Computed values

trigonal HfTi2C3 (space group P-3m1, #164) by AM05 -> near-Fermi-level density of states (DOS, window half-width ≈ 0.2 eV) 0.149 states/eV per atom
cubic BeTe (space group F-43m, #216), P = 6 GPa by PET-OMAD-S (machine-learned potential) -> bulk modulus K 82 GPa [experiment: BeTe (zinc blende (B3), F-43m) at ambient pressure: bulk modulus = 66.8 GPa (powder, 300 K)]
tetragonal Al3P2Sb (space group I-4m2, #119), biaxial ε∥ = +1.6%, (001) plane by PBE+D3 -> mean atomic volume 23.7 Å³/atom
hcp Cd by PBEsol -> mean atomic volume 20.9 Å³/atom [experiment: volume = 21.59 Å³/atom (diffraction)]
tetragonal GaBP2 (space group P-4m2, #115), P = 4.5 GPa by PBE -> mean atomic volume 15.3 Å³/atom
wurtzite GeC (space group P63mc, #186), P = 3 GPa by PBEsol -> (V − V0)/V0 -1.505 %
hexagonal diamond Si, shear strain of +0.75% between the [1-100] and [11-20] directions by RPBE -> energy difference ΔE with respect to the unstrained lattice 0.241 meV per atom, shear stress 0.496 GPa
tetragonal Ti2AgAl (space group I4/mmm, #139), same cell size and shape as Ti2CuAl by LDA -> near-Fermi-level density of states (DOS, window half-width ≈ 0.2 eV) 1.145 states/eV per atom, Fermi velocity averaged over the Fermi surface 3.278 10⁵ m/s, maximum atom-resolved spin moment 0.000 μB
cubic BSb by PBEsol -> mean atomic volume 17.8 Å³/atom
cubic LuIn3 (space group Pm-3m, #221) by r2SCAN (remark: without LO-TO splitting) -> ω_max(Γ) 142 cm⁻¹
CsCl-type ZrOs by PBE -> enthalpy of formation -0.57 eV atom⁻¹
HfTi2N3 (space group I4/mmm) by PET-OMAD-S (machine-learned potential) -> VRH shear modulus G 153.8 GPa, E_Hill 382.6 GPa, elastic stiffness c11 462.0 GPa, elastic stiffness c12 204.8 GPa, elastic stiffness c13 96.70 GPa, elastic stiffness c33 520.3 GPa
tetragonal LiPN2 (space group I-42d, #122), ε_[100] = +1%, uniaxial by r2SCAN -> effective mass of electrons 0.45 m₀
cadmium thiogallate (CdGa2S4) by PBEsol -> mean atomic volume 22.1 Å³/atom [experiment: volume = 22.37 Å³/atom (diffraction)]
hexagonal Lu (space group P63/mmc, #194) by PBEsol -> near-Fermi-level density of states (DOS, window half-width ≈ 0.2 eV) 1.590 states/eV per atom, Fermi velocity averaged over the Fermi surface 3.330 10⁵ m/s, VRH shear modulus G 35.59 GPa, E_Hill 86.59 GPa, elastic stiffness c11 99.94 GPa, elastic stiffness c12 30.35 GPa [experiment: shear modulus = 27.1 GPa (hcp, 300 K), Young's modulus = 68.4 GPa (hcp, 300 K), C11 = 86.23 GPa (hcp, single crystal, 300 K, adiabatic), C12 = 32 GPa (hcp, single crystal, 300 K)]
cubic TiCu2Ga (space group Fm-3m, #225) by WC -> near-Fermi-level density of states (DOS, window half-width ≈ 0.2 eV) 0.409 states/eV per atom, Fermi velocity averaged over the Fermi surface 5.096 10⁵ m/s
tetragonal ordered Al0.5Ga0.5P (space group P-4m2, #115) by PBEsol -> density ρ 3.245 g/cm3, mean nearest-neighbour (NN) spacing 2.362 Å, a-axis lattice constant 3.859 Å, unit-cell parameter c 5.452 Å, average Al-site bond length (4 nearest neighbors) 2.364 Å
rutile SnO2 (space group P42/mnm, #136), P = 1.5 GPa by vdW-DF-cx -> mean atomic volume 12.6 Å³/atom [experiment: SnO2 (P42/mnm) at ambient pressure: volume = 11.92 Å³/atom (diffraction)]
face-centered cubic Li, (110) biaxial strain, ε∥ = +3.6%, ε⊥ = 0 by PBEsol -> mean nearest-neighbour (NN) spacing 3.059 Å, d_min(Li–first shell) 3.059 Å, d_max from Li to its first coordination shell 3.169 Å
Hf2TiC3 (space group P-3m1) by PBEsol (remark: without LO-TO splitting) -> ω_max(Γ) 681 cm⁻¹
Föppl-structure LiO, biaxial ε∥ = -1.5%, (11-20) plane by HSE06@PBE -> calculated VBM–CBM gap 4.50 eV [experiment: unstrained LiO (P63/mmc): optical gap = 3.0 eV (powder, 295 K, UV/Vis diffuse reflectance)]
GaBPSb (space group P3m1) by LDA -> effective mass of electrons 0.36 m₀
B1 TiC by PBEsol -> mean atomic volume 9.9 Å³/atom [experiment: volume = 10.13 Å³/atom (diffraction)]
wolframite InTaO4 (space group P2/c, #13) by PET-OMAD-S (machine-learned potential) (remark: without LO-TO splitting) -> ω_max(Γ) 796 cm⁻¹ [experiment: highest zone-centre phonon = 829 cm⁻¹ (powder, Raman scattering)]
γ-MoC (space group P-6m2, #187), ε_[11-20] = +1.5%, uniaxial by r2SCAN -> intrinsic resistivity at 300 K 8.8 uOhm cm [experiment: unstrained MoC (phase not stated): resistivity = 49 μΩ cm (293 K)]
ScAlN2 (space group P4/nmm) by PBE -> calculated VBM–CBM gap 0.23 eV
AgCuTi (space group P3m1) by r2SCAN (remark: without LO-TO splitting) -> ω_max(Γ) 239 cm⁻¹
rocksalt ScSb (space group Fm-3m, #225), biaxial ε∥ = +1%, (110) plane by LDA -> near-Fermi-level density of states (DOS, window half-width ≈ 0.2 eV) 0.186 states/eV per atom, Fermi velocity averaged over the Fermi surface 6.694 10⁵ m/s
rhombohedral InBP2 (space group R-3m, #166) by r2SCAN -> near-Fermi-level density of states (DOS, window half-width ≈ 0.2 eV) 0.356 states/eV per atom, Fermi velocity averaged over the Fermi surface 9.541 10⁵ m/s, Drude ħω_p (rms average over x, y and z) 8.407 eV, in-plane Drude plasma frequency 8.164 eV, free-carrier plasma energy in the c direction 8.872 eV, direction-averaged ρλ 7.917 10⁻¹⁶ Ω m²
B1 ZrN by PET-OMat-S (machine-learned potential) -> enthalpy of formation -1.82 eV atom⁻¹ [experiment: formation enthalpy = -365.5 kJ/mol (298 K)]
tetragonal B2NP (space group I-42d, #122), (110) biaxial strain, ε∥ = +1.5%, ε⊥ = 0 by GFN1-xTB (tight binding) -> calculated VBM–CBM gap 2.96 eV
tetragonal ordered Ge0.25Si0.75 (space group P-4m2, #115), shear strain of +4.5% between the [110] and [001] directions by PBEsol -> mean nearest-neighbour (NN) spacing 2.356 Å, d_min(Si–first shell) 2.347 Å, d_max from Si to its first coordination shell 2.415 Å